Calculated properties

CdZn3Se4 (R3m), (11-20) in-plane biaxial strain of +2.4% by r2SCAN meta-GGA → theoretical band gap 1.10 eV; vs experiment: CdZn3Se4 (alloy, F-43m): band gap 2.46 eV (film, 15 K, photoluminescence)
ZnCd2HgSe4 (Cm) by Stillinger-Weber (force field) → volume 26.5 Å³/atom
Cd2Zn4SeTe5 (P3m1) by TASK → hole mass (harmonic mean over directions) 0.365 m_e
MgCdSeS (Cc) by r2SCAN+D4 → highest zone-centre vibration of the computed cell 351.5 cm⁻¹
LiYSe2 (I4_1/amd) by r2SCAN meta-GGA → formation energy -1.96 eV/atom
Rb3KSe2 (P-4m2) by PET-OMat-S (machine-learned potential) → shear modulus (Hill average) 6.66 GPa, Young's modulus (Hill average) 17.33 GPa, elastic constant C11 22.37 GPa, elastic constant C12 11.68 GPa, elastic constant C13 8.93 GPa, elastic constant C33 25.99 GPa
Hf3Ti3In2 (C222) by HSE06 hybrid DFT → theoretical band gap 0.00 eV
Ta3W4Ru (Pmm2) by PBEsol+DMFT → largest lasting moment of a d shell in the paramagnet 0.079 μB, largest instantaneous moment of a d shell 1.557 μB, mass enhancement of the quasiparticles 1.024
ZrTiSi4 (Amm2) by HSE06 hybrid DFT → density of states within about 0.2 eV of the Fermi level 0.163 states/eV per atom
GaBr2I (C2/m) by DFT-LDA (remark: without LO-TO splitting) → highest zone-center phonon frequency 316 cm-1
Lu6AlGaN2 (Fm-3m) by optB88-vdW → formation energy -1.05 eV/atom
LiGaTe2 (P-4m2) by DFT (PBEsol) (remark: doubtful) → mean electronic relative permittivity 8.170, long-wavelength refractive index (mean over directions) 2.858